{"formula": "Na2LiMg2In3", "sg": "P-4m2", "case": "spin-orbit: if heavy", "xc": "phonons alone in r²SCAN, at 300 K", "ρ_ph(300 K) from r2SCAN with any SOC correction [μΩ cm]": 36.39, "electron MFP at 300 K (r²SCAN, incl. SOC correction if any) [nm]": 11.5}
{"formula": "TaN", "sg": "P-62m", "experimental value": "volume 11.34 Å³/atom (diffraction)", "xc": "r2SCAN meta-GGA", "atomic volume [Å3/atom]": 11.4}